Simulation summary

According to DFT-r2SCAN, Ag3Ba2Ga (Imm2) has a net magnetization of 0.09 μB/atom.
According to r2SCAN+rVV10, Tl3Ca2USe6 (C2/m) has a net magnetization of 0.00 μB/atom.
At the DFT-r2SCAN level, FeU2S5 (C2/c) shows a net magnetization of 0.00 μB/atom.
At the DFT-r2SCAN level, B2Fe4Y (Cmmm) shows a net magnetization of 1.20 μB/atom.
At the r2SCAN+U level, CrH2P3O10 (P21/c) shows a net magnetization of 0.19 μB/atom.
According to r2SCAN+rVV10, LiNpRb2S4 (P2/m) has a net magnetization of 0.00 μB/atom.
At the DFT-r2SCAN level, YZr2Fe (Immm) shows a net magnetization of 0.00 μB/atom.
At the DFT-r2SCAN level, Cu2IrNpO8 (Cmmm) shows a net magnetization of 0.00 μB/atom.
According to r2SCAN+rVV10, Au2Cs2PaTe4 (C2/m) has a net magnetization of 0.00 μB/atom.
At the DFT-r2SCAN level, Ca8Ga2Si (C2/m) shows a net magnetization of 0.16 μB/atom.
According to DFT-r2SCAN, BrCsCuF2 (Cmcm) has a net magnetization of 0.00 μB/atom.
At the DFT-r2SCAN level, MgPd12Pt3 (P4/mmm) shows a net magnetization of 0.23 μB/atom.
At the DFT-r2SCAN level, GaMn3Ti2 (P63/mmc) shows a net magnetization of 0.00 μB/atom.
According to r2SCAN+U, SrCrF6 (C2/m) has a net magnetization of 0.25 μB/atom.
At the DFT-r2SCAN level, Ba6InZn2 (Immm) shows a net magnetization of 0.09 μB/atom.
At the DFT-r2SCAN level, CdF8LiZn2 (C2/m) shows a net magnetization of 0.08 μB/atom.
At the DFT-r2SCAN level, CaCuMnSe3 (P21/m) shows a net magnetization of 0.68 μB/atom.
At the DFT-r2SCAN level, CrRh5Pd2 (I4/mmm) shows a net magnetization of 0.06 μB/atom.
According to r2SCAN+U, Fe2O16P5 (P2/c) has a net magnetization of 0.39 μB/atom.
At the DFT-r2SCAN level, Fe3Sn (I4/mmm) shows a net magnetization of 1.97 μB/atom. In the lab, Fe3Sn (P63/mmc) shows a saturation moment per atom of 1.7 μB (single crystal, 2 K, SQUID magnetometry).
According to DFT-r2SCAN, Hf2FeRh (P4/mmm) has a net magnetization of 0.00 μB/atom.
At the DFT-r2SCAN level, Hf3TaMn8 (P1) shows a net magnetization of 0.00 μB/atom.
At the r2SCAN+U level, CoCu2Fe3O24P6 (P1) shows a net magnetization of 0.19 μB/atom.
At the DFT-r2SCAN level, AlCoFe2 (Pmmm) shows a net magnetization of 1.57 μB/atom.